Computed values

barium orthogermanate (Ba2GeO4) in No. 139 by DFT (r2SCAN) -> volume 14.9 Å³ per atom
Sn3Ge4 in No. 2, neutral interstitial Sn, periodic cell with 28 atoms by DFT (LDA) -> density of states within about 0.4 eV of the Fermi level 0.151 states/eV per atom
Zn6S4SeTe in No. 8, neutral Zn vacancy (site 5 of 6), periodic cell with 36 atoms by hybrid DFT (HSE06) (remark: doubtful: the run may have ended in a false, metastable or unconverged electronic or spin state) -> calculated widest gap near the Fermi level 2.365 eV, calculated gap between filled and empty levels 0.000 eV
Rh2Pt5 in C2/m, (001) surface, 18.2 Å film by DFT (PBEsol) -> calculated band gap 0.00 eV
TiAl2 in No. 141 by DFT (LDA) -> density of states within about 0.4 eV of the Fermi level 0.467 states/eV per atom
Ir2Rh7(11-20) in No. 162, slab thickness = 9.3 Å by DFT (PBEsol) -> surface energy 2.85 J/m²
CaS2C2O6F6 in No. 148, freestanding sheet, 1 layer thick by DFT (LDA) -> ionization energy 7.78 eV
SrZn2GeSi in No. 107, neutral Si vacancy, periodic cell with 25 atoms by DFT (PBEsol) -> density of states within about 0.4 eV of the Fermi level 0.249 states/eV per atom
FeCoSi in No. 189 by DFT (r2SCAN) -> density of states within about 0.4 eV of the Fermi level 0.491 states/eV per atom, spin polarisation near the Fermi level -58.15 %, largest spin moment on one atom 2.602 μB
RhBiSe(001) in No. 198, slab thickness = 12.6 Å by DFT (r2SCAN) -> mean distance to the nearest neighbour 2.536 Å, distance between the film's outermost nuclei 11.14 Å, shortest distance between two atoms 2.374 Å
vanadium(III) oxychloride (VOCl) in No. 59 by rev-vdW-DF2 -> volume 16.2 Å³ per atom; vs observed: volume = 16.44 Å³/atom (diffraction)
chalcopyrite AgInS2 in I-42d, Si substituting for Ag, 1 in 10 by DFT (r2SCAN) -> lattice constant a 5.921 Å, lattice constant c 11.21 Å, mean distance from the doped site to its 4 nearest neighbours 2.469 Å, change in volume per atom -0.285 %
SrHOBr(11-20) in No. 186, slab thickness = 10.4 Å by DFT (r2SCAN) -> ionization energy 6.26 eV
Pt8AgPd3Ge4 in Cm by hybrid DFT (HSE06) -> volume 15.3 Å³ per atom
CoPt, (001) film, about 7 Å thick, with Ni for the outermost Pt by DFT (LDA) -> work function 5.13 eV
Heusler MnRu2Ga in Fm-3m, (110) surface, 8.4 Å film by DFT (PBEsol) (remark: not the ground state) -> surface energy 2.59 J/m²
YNbN2(11-20) in No. 194, slab thickness = 4.7 Å by DFT (LDA) -> density of states within about 0.2 eV of the Fermi level 0.577 states/eV per atom
ordered Mg0.5Zn0.5Se in No. 31 by hybrid DFT (HSE06) -> volume 24.7 Å³ per atom
Bi3InSe6 in No. 8, Ti substituting for Bi (site 2 of 3), 1 out of 9 by r²SCAN+D3(BJ) -> net spin moment of the cell 1 μB, largest spin moment on one atom 0.905 μB
Rb2AgNiF6 in Fm-3m, (110) surface, 8.9 Å film by hybrid DFT (HSE06) (remark: doubtful: it includes the strain energy of another functional's geometry) -> surface energy 0.29 J/m²
ZrRuFeSn in No. 215 by r²SCAN+rVV10 (remark: doubtful: the gap is so narrow that the bands may be crossed or inverted) -> calculated band gap 0.13 eV
CaCu2As2 in No. 67 by hybrid DFT (HSE06) -> density of states within about 0.4 eV of the Fermi level 0.213 states/eV per atom
Al4Zr2C5 in No. 166, Cl substituting for C (next to 3 Al and 3 Zr), 1 out of 20 by DFT (r2SCAN) -> lattice constant a 3.363 Å, lattice constant c 41.34 Å, mean distance from the doped site to its 6 nearest neighbours 2.549 Å, change in volume per atom 2.031 %
BaPtTe(11-20) in No. 194, slab thickness = 9.2 Å by DFT (r2SCAN) -> mean distance to the nearest neighbour 2.819 Å, distance between the film's outermost nuclei 8.858 Å, shortest distance between two atoms 2.599 Å